DFT results

hexagonal TaNbCN (P6₃mc) by PET-OMat-S (machine-learned potential) -> volume 11.4 Å³ per atom
monoclinic HfVSe₄ (P2/m), ε_biax = -0.75% in the (100) plane by PBEsol -> largest spin moment on one atom 1.505 μB
rhombohedral PbSnI₄ (R-3m) by rev-vdW-DF2 -> lattice constant a 4.526 Å, lattice constant c 42.27 Å, density 5.538 g/cm³, mean distance to the nearest neighbour 3.226 Å
AgInSn2 (P-3m1) by PET-OMat-S (machine-learned potential) -> elastic constant C11 44.85 GPa, elastic constant C12 44.99 GPa, elastic constant C13 17.42 GPa, elastic constant C33 49.68 GPa, elastic constant C44 6.85 GPa
trigonal LaLu₂AlO₆ (P3m1) by PBE -> volume 12.9 Å³ per atom
rhombohedral ordered ZnS₀.₆Se₀.₄ (R3m), uniaxial [1-100] strain of +2.4% by LDA -> hole mass (harmonic mean over directions) 0.334 m_e, energy relative to the unstrained cell 3.169 meV/atom, uniaxial stress, positive in tension 2.253 GPa
monoclinic Sn₂CdSeTe₂ (P2₁/m) by PET-OMat-S (machine-learned potential) -> lowest optical phonon at the zone centre (negative if imaginary) 32.03 cm⁻¹
MoNbCo4 (F-43m) by LAK -> density of states within about 0.2 eV of the Fermi level 1.619 states/eV per atom
CdMgO2 (R-3m) by PBEsol -> bulk modulus 148 GPa
D023 zirconium trialuminide (I4/mmm), under an applied pressure of 5 GPa by LDA -> density of states within about 0.2 eV of the Fermi level 0.255 states/eV per atom
tetragonal SrHfN₂ (P4/nmm), under an applied pressure of 20 GPa by revTPSS -> volume 14.6 Å³ per atom
orthorhombic CaIn₂Al₂ (Imm2) by PET-OMat-S (machine-learned potential) (remark: doubtful: it relaxed to a cell whose proportions differ from the given one's by over 8%) -> lowest optical phonon at the zone centre (negative if imaginary) -27.58 cm⁻¹
hexagonal TaVC₂ (P-6) by MACE-MPA-0 (machine-learned potential) -> volume 10.8 Å³ per atom
Mg6CdZnO8 (P4/mmm), +2% uniaxial strain along [001] by PBEsol -> mean transverse strain -0.534 %
orthorhombic BiOF (bismuth oxide fluoride) (Fddd) by LDA -> volume 15.1 Å³ per atom [lab value: BiOF (P4/nmm): volume 14.66 Å³/atom (diffraction)]
orthorhombic HgSO₄ (mercuric sulfate) (Pmn2₁) by PBE (remark: doubtful) -> mean distance to the nearest neighbour 1.612 Å, lattice constant a 6.543 Å, lattice constant b 5.049 Å, lattice constant c 5.076 Å, mean distance from the Hg site to its 6 nearest neighbours 2.531 Å [lab value: a = 6.581, b = 4.785, c = 4.821 Å (diffraction, on the paper's own axes)]
cubic PbSiO₃ (lead metasilicate) (Pm-3m), ε_biax = -1.6% in the (111) plane by PBE+SOC -> hole mass (harmonic mean over directions) 0.465 m_e
BiSbTe₃, sheet, both in-plane lattice constants changed by +3.2% by LDA -> ionization potential 5.49 eV
tetragonal ZrNbO₄ (P-4m2) by optB88-vdW (remark: doubtful: the cell isn't fully relaxed) -> calculated band gap 0.00 eV
tetragonal PbAl₂HfO₆ (I-42m) by r²SCAN -> calculated band gap 2.76 eV
tetragonal Li₄NH (lithium nitride hydride) (I4₁/a), ε_biax = -1% in the (100) plane by PBEsol (remark: without LO-TO splitting) -> top optical phonon 913 cm⁻¹ [lab value: unstrained Li4NH (I41/a): highest zone-centre phonon 775 cm⁻¹ (powder, Raman spectroscopy)]
Gd2O2Se (P-3m1), +0.75% uniaxial strain along [0001] by SCAN -> net moment 2.80 μB per atom
KAsF6 (R-3) by PBE (remark: doubtful) -> lattice constant a 5.683 Å, lattice constant c 15.53 Å
BaTiO3 (Amm2), +3% biaxial strain in the (001) plane, other dimensions held by PBEsol (remark: without LO-TO splitting) -> top optical phonon 513 cm⁻¹ [lab value: unstrained BaTiO3 (Amm2): highest zone-centre phonon 532 cm⁻¹ (Raman scattering)]
WMoS4, sheet, +1.5% biaxial strain in its plane by LDA+SOC -> ionization potential 6.00 eV
hexagonal CuSn₄As₃ (P-6m2) by PBE+D3 -> density of states within about 0.2 eV of the Fermi level 0.476 states/eV per atom
ScGaAl2O6 (P-3m1) by MACE-MPA-0 (machine-learned potential) (remark: without LO-TO splitting) -> top optical phonon 719 cm⁻¹
monoclinic InGa₂AlP₄ (Pm) by PBE -> lattice constant a 6.876 Å, lattice constant b 3.968 Å, lattice constant c 6.886 Å, density 3.797 g/cm³, mean distance to the nearest neighbour 2.402 Å, β of the conventional cell 109.4 °
monoclinic MnBiS₂Cl (C2/m), ε_biax = +2% in the (001) plane by PBEsol (remark: doubtful: the gap is so narrow that the bands may be inverted) -> hole mass (harmonic mean over directions) 0.528 m_e
YLuAl2O6 (P-3m1) by mBJ -> hole mass (harmonic mean over directions) 1.742 m_e
rhombohedral CsMnCl₃ (cesium manganese trichloride) (R-3m), uniaxial [1-100] strain of -3% by PBEsol (remark: not the ground state) -> net moment 1.00 μB per atom
hexagonal Eu₂Fe₁₂As₄P₃ (P-6) by PBE+U -> largest spin moment on one atom 6.700 μB